Simulation summary

- V3Mn3Si2 (R3m): r2SCAN formation energy per atom -0.39 eV atom⁻¹
- LaNi2Rh3 (P6/mmm, #191): r2SCAN formation energy per atom -0.36 eV atom⁻¹
- Tb5Ru2Te2 (Cmce, #64): r2SCAN formation energy per atom -0.92 eV atom⁻¹
- Ba3Ti3O8 (Cmcm): r2SCAN formation energy per atom -3.26 eV atom⁻¹
- KLuZnTe3 (Cmcm): r2SCAN formation energy per atom -1.23 eV atom⁻¹
- NaYMgMoO6 (P21, #4): r2SCAN formation energy per atom -2.81 eV atom⁻¹
- HoAlO3 (Pnma): r²SCAN+rVV10 formation energy per atom -3.75 eV atom⁻¹
- AsClF2 (Ama2, #40): HSEsol formation energy per atom -1.71 eV atom⁻¹
- ThGe2 (Cmcm), no spin: r2SCAN formation energy per atom -0.65 eV atom⁻¹
- CaCe2ThN4 (Cmmm, #65): r2SCAN formation energy per atom -1.63 eV atom⁻¹
- CdBe3S4 (R3m): HSE06 formation energy per atom -0.97 eV atom⁻¹
- terbium orthoferrite (TbFeO3) (R-3, #148): r²SCAN+U formation energy per atom -2.73 eV atom⁻¹ [experiment: TbFeO3 (Pnma): formation enthalpy -1384 kJ/mol (compiled experimental thermochemistry)]
- Sn2Te5 (C2/m, #12): r2SCAN formation energy per atom -0.08 eV atom⁻¹
- Sr2Mg2Zn15 (R-3m, #166): r2SCAN formation energy per atom -0.20 eV atom⁻¹
- SrPtZn3Ge (P-6m2, #187): r2SCAN formation energy per atom -0.36 eV atom⁻¹
- CaScO(BO3) (Pnma): r2SCAN formation energy per atom -3.36 eV atom⁻¹